DFT results

NbSiC2 [P3m1]
functional: r²SCAN
DOS near E_F (about ±0.4 eV): 0.373 states/eV per atom

Zr2S3Se, 2D sheet
functional: r²SCAN+rVV10
effective mass of electrons: 0.51 m_e

trigonal ZnMgO2 [P3m1], (0001) biaxial strain, ε = +2.4%
functional: rigid-ion Morse (force field)
softest optical mode frequency at q = 0 (negative if unstable): 161.6 cm^-1

monoclinic In6P5As [Cm]
functional: PET-OMAD-S (machine-learned potential)
volume per atom: 25.9 Å³/atom

cubic AlN (aluminum nitride) [F-43m], under an applied pressure of 3 GPa
functional: HSE06
computed minimum direct band gap: 5.486 eV
measured: AlN (F-43m): smallest direct gap = 5.93 eV (film, spectroscopic ellipsometry)

cubic barium titanium oxide, -1% strain applied along the [001] axis
functional: rigid-ion Morse (force field)
E_strained − E_unstrained: 0.546 meV/atom
longitudinal stress in uniaxial tension (+) or compression (−): -1.375 GPa

ZrTaHf2N4 [R-3m]
functional: PET-OMAD-S (machine-learned potential)
remark: without LO-TO splitting
highest Γ-point phonon frequency: 574 cm^-1

double perovskite FeCrLa2O6 [R-3], -3% strain applied along the [0001] axis
functional: PBE
remark: not the ground state
DOS near E_F (about ±0.2 eV): 0.617 states/eV per atom
spin polarisation of the electronic states near the Fermi level: 15.65 %
maximum local spin moment: 3.813 Bohr magnetons
E_strained − E_unstrained: 7.302 meV/atom
longitudinal stress in uniaxial tension (+) or compression (−): -6.172 GPa